Al₄N₃P(11-20) in P3m1, 4.9 Å thin film by LDA => calculated band gap 1.4 eV
rutile GeO2 in P42/mnm by r²SCAN+rVV10 => calculated band gap 2.5 eV [experiment: band gap = 4.68 eV (rutile, 10 K, optical absorption)]
CoNiAsSb in P3m1 by LDA => calculated band gap 0.0 eV
Ta2Nb3N5 in C2, (100) surface, 5.2 Å film by TPSS => calculated band gap 0.1 eV
Na2GeS3 in Cmc21 by PBE => calculated band gap 2.2 eV
zinc-blende AlN by PBE0@PBE => calculated band gap 5.2 eV [experiment: band gap = 5.4 eV (zincblende, 0 K)]
rutile VO2 in P42/mnm, (100) surface, 9.1 Å film by vdW-DF2 => calculated band gap 0.0 eV [experiment: bulk VO2 (P21/c): band gap = 0.6 eV (298 K)]
ordered Ga₀.₅Al₀.₅N(010) in Cm, 7.9 Å thin film by HSE06@PBE => calculated band gap 3.3 eV
Au₂O₃ in Fdd2 by PBE => calculated band gap 0.9 eV
rutile TiO2 in P42/mnm, (001) surface, 7.4 Å film by PBE => calculated band gap 1.5 eV [experiment: bulk TiO2 (rutile, P42/mnm): band gap = 3.02 eV (indirect)]
Sb2Te3 in Pnma by HSE06@PBE => calculated band gap 0.7 eV [experiment: Sb2Te3 (tetradymite, R-3m): band gap = 0.3 eV (298 K)]
ordered In₀.₆Ga₀.₄P(100) in I-4m2, 4.1 Å thin film by PBE+D3 => calculated band gap 1.4 eV
AgPb, (110) film, about 13 Å thick, with Hg for the outermost Ag by BLYP => calculated band gap 0.0 eV
ordered Sn₀.₅Ge₀.₅, thin film exposing the (100) face, ~11 Å thick, outermost Sn replaced by Ta by PBEsol => calculated band gap 0.0 eV
ordered Sn₀.₅Ge₀.₅O₂(100) in Pmn2₁, 7.7 Å thin film by HSE06@PBE => calculated band gap 1.9 eV
alpha-PbO, two-dimensional structure, 4 monolayers by RPBE => calculated band gap 1.6 eV [experiment: bulk PbO (tetragonal, P4/nmm): band gap = 1.9 eV (indirect)]
S-phase MgCuAl₂(001), 10.7 Å thin film by r2SCAN => calculated band gap 0.0 eV
HfVSi in P4/nmm by LDA => calculated band gap 0.0 eV
Co(001) in Fm-3m, 13.8 Å thin film by RPBE => calculated band gap 0.0 eV [experiment: bulk Co (A1, Fm-3m): band gap = 0 eV (metallic, no gap)]
Mg3ZnCd2Te6 in P31m by PBEsol+D3 => calculated band gap 1.3 eV
Zr2SnGeO8 in P2/m by PBEsol => calculated band gap 1.7 eV
Cd₂Zn₂TeSe₃ in R3m by HSE06 => calculated band gap 1.0 eV
ordered W₀.₅Mo₀.₅S₂ in C2/m, two-dimensional structure, layer count 1 by vdW-DF-cx => calculated band gap 1.8 eV [experiment: W0.5Mo0.5S2 (alloy, P63/mmc): optical gap = 1.87 eV (1 layer, reflectance contrast at room temperature)]
TaC, thin film exposing the (110) face, ~9 Å thick, outermost Ta replaced by Nb by PBEsol => calculated band gap 0.0 eV